Computed values

## ordered AlSb$_{0.75}$P$_{0.25}$ (P$\bar{4}$3m, No. 215), -3% biaxial strain in (001), no Poisson relaxation
HSE06@PBE results
calculated band gap: 1.30 eV

## InGa$_{2}$SbBi$_{2}$ (P3m1, No. 156), +1.5% biaxial strain in (0001), no Poisson relaxation
AM05 results
calculated band gap: 0.00 eV

## BaTaInSi2 (Cmmm)
revTPSS results
calculated band gap: 0.00 eV

## Li$_{2}$O (Fm$\bar{3}$m, No. 225)
GW (G0W0@PBEsol) results
calculated band gap: 7.29 eV
lab value: band gap 8.0 eV

## NbZrGe2O8 (P-4m2), at 6 GPa
LAK results
calculated band gap: 0.00 eV

## ReNi4 (I4/m)
WC results
calculated band gap: 0.00 eV

## Pb$_{2}$HfTiO$_{6}$ (P4/mmm, No. 123)
hybrid DFT (HSE06) results
calculated band gap: 3.60 eV

## Zr$_{3}$Si$_{3}$N$_{8}$ (P$\bar{6}$, No. 174), (0001) in-plane biaxial strain of +1.6%
HSE06@PBE results
calculated band gap: 3.31 eV